Calculated properties

At the SevenNet-l3i5 (machine-learned potential) level, Ga2Sb (space group P63/mmc) shows a volume per atom of 23.0 Å3/atom. At the r²SCAN level, KLiNb2O6 (space group R3m) shows a lowest optical-branch frequency at the BZ center (negative for an imaginary mode) of -54.71 cm^-1, an average high-frequency dielectric constant of 4.643, a direction-averaged n(0) of 2.155 and a birefringence (ne − no) of -0.122. At the GGA-PBEsol level, Ba2ZnWO6 (space group Fm-3m) (+2.4% biaxial strain in the (110) plane) (remark: without LO-TO splitting) shows a highest Γ-point phonon frequency of 784 cm^-1. As measured, unstrained Ba2ZnWO6 (Fm-3m) has a highest zone-centre phonon of 822 cm⁻¹ (powder, Raman). At the DSH level, InAl2PAs2 (space group Imm2) (at 2 GPa) shows a calculated band gap of 2.26 eV. At the r²SCAN level, CsRb2Br3 (space group P-3m1) (in the unit cell of CsRb2Cl3) shows a lowest optical-branch frequency at the BZ center (negative for an imaginary mode) of 56.44 cm^-1. At the r2SCAN+D3(BJ) level, Cs4Li4Te3S (space group I4mm) (remark: doubtful) shows an effective mass of electrons of 0.74 mₑ. According to HSE, Cu2CdGeTe4 (space group I-42m) has an E_f of -0.30 eV per atom. According to GGA-PBEsol, PtAu (space group Pmma) has a S-wave velocity of the polycrystalline material of 1.461 km s⁻¹ and a Debye temperature from elastic wave velocities of 195.6 K. According to r²SCAN, Ga3Al2P2Sb3 (space group R3m) (strained +4.5% in shear between [11-20] and [1-100]) has an elastic strain energy of 6.998 meV atom⁻¹ and a τ_shear of 1.967 GPa. At the MACE-MPA-0 (machine-learned potential) level, Na2TiTeO6 (space group R-3) (remark: without LO-TO splitting) shows a highest Γ-point phonon frequency of 785 cm^-1. At the LDA level, LiCaN (space group P42/mmc) shows a directionally averaged hole effective mass (harmonic mean) of 0.556 mₑ. According to PET-OMat-S (machine-learned potential), LiRhSe2 (space group P-3m1) has a bulk modulus of 55 GPa. At the PET-OMat-S (machine-learned potential) level, Ti4NiAg (space group P4/mmm) shows a C44 of 74.23 GPa, a polycrystalline Poisson's ratio ν (Hill average) of 0.300, a longitudinal wave velocity of the polycrystalline aggregate of 5.607 km s⁻¹, a S-wave velocity of the polycrystalline material of 2.999 km s⁻¹ and a Debye temperature from elastic wave velocities of 395.7 K. At the GFN1-xTB (tight binding) level, TlGa3Al2P6 (space group P3m1) shows a bulk modulus of 63 GPa. According to HSE, LuTaS4 (space group C2/c) (+0.5% uniaxial strain along [001]) has a cell length a of 7.782 angstrom, a b of 13.37 angstrom, a c of 6.091 angstrom, a calculated density of 6.358 g/cm3, a mean NN distance of 2.423 angstrom and a distance from lutetium to the closest atom in its first coordination shell of 2.682 angstrom. According to HSE, Cs2RbMg3H9 (space group R-3m) (-2% [11-20] uniaxial strain) has a volume per atom of 16.0 Å3/atom. According to GGA-PBEsol, RbAlIn2I6 (space group R3) has a C44 of 5.70 GPa. According to r2SCAN+D3(BJ), Sc4S4TeSe (space group Imm2) (remark: doubtful: it includes the strain energy of another functional's geometry) has an E_f of -1.71 eV per atom. At the r²SCAN level, In5Al2AsSb6 (space group R3m) (remark: without LO-TO splitting) shows a highest Γ-point phonon frequency of 349 cm^-1. According to DD-r2SCANH, SiBr2Cl (space group C2/m) (at 1.5 GPa) has a calculated Eg (direct) of 7.021 eV. At the GGA-PBEsol level, Co2Fe (space group C2/c) shows an E_f of 0.06 eV per atom. According to SevenNet-l3i5 (machine-learned potential), ZnAl2Se4 (space group P-42m) (-0.75% uniaxial strain along [110]) has a volume per atom of 24.5 Å3/atom. Experiment gives unstrained ZnAl2Se4 (I-4) a volume of 23.58 Å³/atom (diffraction). At the r²SCAN level, BaAg2SiSTe3 (space group Cm) (remark: without LO-TO splitting) shows a highest Γ-point phonon frequency of 500 cm^-1. At the r2SCAN+SOC level, K4ZnSb2 (space group R-3m) shows a volume per atom of 42.8 Å3/atom. At the LDA level, PdCu4Sb (space group F-43m) (at 12 GPa) shows a volume per atom of 12.4 Å3/atom. According to r²SCAN, CaAu2Sn2 (space group P21/m) has a mean distance between the calcium site and the 18 closest atoms of 3.684 angstrom. According to vdW-DF2, RbLi5O6 (space group Imm2) has an E_f of -1.57 eV per atom. According to GGA-PBEsol, PbSnSSe (space group R3m) (-2% biaxial strain in the (0001) plane) has a volume per atom of 25.4 Å3/atom. According to r²SCAN, Ba2Sr2P2O (space group I4/mmm) ((001) in-plane biaxial strain of +2%) (remark: without LO-TO splitting) has a highest Γ-point phonon frequency of 304 cm^-1. According to HSE, zinc blende copper(I) bromide (P = 0.5 GPa) has a cell length a of 5.718 angstrom, a calculated density of 5.097 g/cm3, a mean NN distance of 2.476 angstrom, a distance from bromine to the closest atom in its first coordination shell of 2.476 angstrom, a longest Br bond length in the first coordination shell of 2.476 angstrom and a change in cell volume of -1.293 %. As measured, CuBr (F-43m) at ambient pressure has a density of 5.05 g/cm³. As measured, CuBr (γ, F-43m) at ambient pressure has a = 5.69 Å (298 K). At the GGA-PBEsol level, HfZnGa2 (space group P4/mmm) (in the unit cell of TiZnGa2) shows a ρ(300 K) of 5.6 micro-ohm cm. At the GGA-PBEsol level, GaAlP2 (space group P-4m2) (-1.5% uniaxial strain along [100]) shows a c of 5.489 angstrom, a calculated density of 3.272 g/cm3, a mean NN distance of 2.351 angstrom, a distance from aluminum to the closest atom in its first coordination shell of 2.354 angstrom, a longest Al bond length in the first coordination shell of 2.363 angstrom and a mean transverse strain ε_trans of 0.367 %.